{"compound": "CuNi₄Al₅", "space_group": "P4/mmm", "method": "rSCAN", "heat of formation [eV atom⁻¹]": -0.6}
{"compound": "Rb₂PoCl₆", "space_group": "Fm3̄m", "method": "PBEsol", "remark": "without LO-TO splitting", "ω_max(Γ) [cm^-1]": 290}
{"compound": "Ba₂GeS₄", "space_group": "Ama2", "method": "PBEsol+D3", "remark": "doubtful: it includes the strain energy of another functional's geometry", "heat of formation [eV atom⁻¹]": -1.5}
{"compound": "LiBaScAs₂", "space_group": "I4̄m2", "method": "PBEsol", "K_0 [GPa]": 45}
{"compound": "InAuAs₂", "space_group": "P2/m", "method": "PET-OMat-S (machine-learned potential)", "K_0 [GPa]": 42}
{"compound": "RbCa₄P₂As", "space_group": "P4/mmm", "method": "r2SCAN", "volume [Å^3/atom]": 34}
{"compound": "Cd₃SeC₃", "space_group": "P6̄m2", "method": "vdW-DF3-opt2", "volume [Å^3/atom]": 17}
{"compound": "InS", "space_group": "R3m", "lab value": "InS (Pnnm): volume 23.29 Å³/atom (diffraction)", "method": "r2SCAN+D3(BJ)", "volume [Å^3/atom]": 26}
{"compound": "ordered BaGa₂Te₀.₅Se₃.₅", "space_group": "Pm", "method": "PBEsol", "speed of sound (longitudinal, polycrystalline) [km/s]": 3.119, "polycrystalline transverse sound velocity [km/s]": 1.753, "elastic-constant Debye temperature T_D [K]": 189.3}
{"compound": "Ag₅Ge", "space_group": "C2/m", "method": "r2SCAN", "mass per unit volume [g/cm3]": 9.765, "mean nearest-neighbour distance [Å]": 2.814, "a-axis lattice constant [Å]": 9.203, "unit-cell edge length b [Å]": 4.225, "cell length c [Å]": 5.772, "conventional unit-cell parameter β [°]": 112.0}
{"compound": "CaLuZn", "space_group": "I4mm", "system": "in the CaLaZn lattice", "method": "r2SCAN+SOC", "calculated VBM–CBM gap [eV]": 0.0}
{"compound": "Ca₂AgPtIn₄", "space_group": "Amm2", "method": "BLYP", "electronic DOS in a window of about ±0.4 eV centered on the Fermi energy [states/eV per atom]": 0.404}
{"compound": "NbMoCN", "space_group": "P-6m2", "method": "LAK", "calculated VBM–CBM gap [eV]": 0.0}
{"compound": "TiSi5C6", "space_group": "P3m1", "method": "MS-B86bl", "directional harmonic mean hole mass ⟨1/m_h*⟩⁻¹ [m0]": 0.752}
{"compound": "ordered CaMg₀.₅Cd₁.₅Sb₂", "space_group": "Cm", "method": "PBEsol", "directional harmonic mean hole mass ⟨1/m_h*⟩⁻¹ [m0]": 0.155, "Voigt–Reuss–Hill shear modulus [GPa]": 23.00, "VRH-averaged elastic modulus E [GPa]": 58.88, "maximum phonon frequency at Γ (simulation cell) [cm^-1]": 235.8, "ΔH_mix relative to CaMg₂Sb₂ (P3̄m1) and CaCd₂Sb₂ (P3̄m1) [meV atom⁻¹]": -4.588, "ν_VRH": 0.280}
{"compound": "Au₂In", "space_group": "I4/mcm", "method": "HSEsol", "electronic DOS in a window of about ±0.2 eV centered on the Fermi energy [states/eV per atom]": 0.243}